Simulation summary

crystal & symmetry & system & method & result & measured \\
\hline
C2MgO6Sr & Pmc21 & - & DFT-r2SCAN & formation energy -2.3 eV per atom & - \\
WMoSe4 & Pmmn & - & PET-OMAD-S+D3(BJ) (machine-learned potential) & formation energy -0.6 eV per atom & - \\
hafnium pentatelluride & Cmcm & - & MACE-MPA-0+D3(BJ) (machine-learned potential) & volume 32 Å³ per atom & volume = 32.95 Å³/atom (diffraction) \\
ordered WSe1.5S0.5 & Cm & 2D sheet, number of layers: 1 & HSE06@PBE & calculated band gap 2.2 eV & - \\
SnSiO4 & C2 & - & MACE-MPA-0 (machine-learned potential) & volume 19 Å³ per atom & - \\
wurtzite zinc telluride(10-10) slab & P63mc & film 3.8 angstroms in thickness & DFT-PBE & mean distance to the nearest neighbour 2.606 Å; distance between the film's outermost nuclei 1.880 Å; shortest distance between two atoms 2.606 Å & - \\
ferroelectric sodium nitrite(0 1 0) slab & - & film 13.7 angstroms in thickness & DFT-PBEsol & electron affinity 4.3 eV & - \\
Al2Pt3Zn3 & Pm & neutral Pt antisite on the Al site (13-fold site), 32-atom supercell, elemental reference states & DFT-PBEsol & formation energy 0.8 eV & - \\